Crystal	Symmetry	System	Theory	Remark	Mean atomic volume [Å^3/atom]	experiment
hexagonal VTe$_2$	P6$_3$mc	-	r2SCAN+rVV10	doubtful	26.4	VTe2 (C2/m): volume = 24.47 Å³/atom (diffraction)
tetragonal CuGaSnSe$_4$	I-4	-	r²SCAN	-	25.1	-
wurtzite CdTe	-	-	SCAN+rVV10	-	34.4	CdTe (F-43m): volume = 34.01 Å³/atom (diffraction)
triclinic Ti$_2$Co$_3$NiSiGe$_3$	P1	uniaxial strain ∥ [100]: -2%	HSE06	-	13.1	-
trigonal BaLa$_2$Se$_3$	P-3m1	-	r²SCAN	-	30.7	-
monoclinic Zr$_2$Ti$_2$B$_3$	C2/m	-	PET-OMat-S (machine-learned potential)	-	14.9	-
monoclinic In$_3$GaTe$_3$Se	Cm	uniaxial strain ∥ [010]: +0.75%	PET-OMAD-S (machine-learned potential)	-	26.9	-
AgCuS	Cmcm	-	PBEsol	-	17.6	volume = 18.00 Å³/atom (diffraction)
orthorhombic PdNi$_3$	Imm2	opposite spins on successive (100) layers	PBEsol	-	11.5	-
Mg2Ga2S5	P-3m1	+2% biaxial strain in the (0001) plane	sX-LDA	-	19.9	-
rock-salt SrO	-	+2% (110) biaxial strain	HSE06	-	17.7	unstrained SrO (Fm-3m): volume = 17.19 Å³/atom (298 K, diffraction)
Au2InBi2	P63/mmc	at 2 GPa	r²SCAN	-	25.7	-
trigonal SnW$_2$O$_8$	P-3m1	-	r2SCAN+D3(BJ)	-	15.6	-
monoclinic TaNb$_{10}$	C2/m	-	r²SCAN	-	18.0	-
hexagonal Mo$_3$Rh$_2$Ni	P-6m2	-	PBEsol	-	13.9	-
half-Heusler HfIrSb	-	-	r²SCAN	-	20.8	-
cubic K$_2$NaNF$_6$	Fm-3m	-	SevenNet-0 (machine-learned potential)	-	13.8	-
TlI-type SnS	-	+1% (001) biaxial strain	PET-OMAD-S (machine-learned potential)	-	23.3	unstrained SnS (Pnma): volume = 24.31 Å³/atom (diffraction)
tetragonal Pd$_5$Ag$_4$	I4/m	-	SevenNet-l3i5 (machine-learned potential)	-	16.5	-
rhombohedral Ga$_7$P$_2$Bi$_2$Sb$_3$	R3m	under 2 GPa pressure	PET-MAD-S 1.6 (machine-learned potential)	-	26.3	-
tetragonal Mn$_2$Zr$_2$CSi$_2$	I4/mmm	-	HSE06	doubtful	15.4	-
tetragonal CuAuSn	I4/mmm	+1% (001) biaxial strain	PBEsol	-	17.9	-
monoclinic TiV$_3$Co$_4$Si$_4$	Pm	-	PBEsol	-	11.9	-
cubic NbRu$_2$Mg	Fm-3m	-	r2SCAN-L	-	15.3	-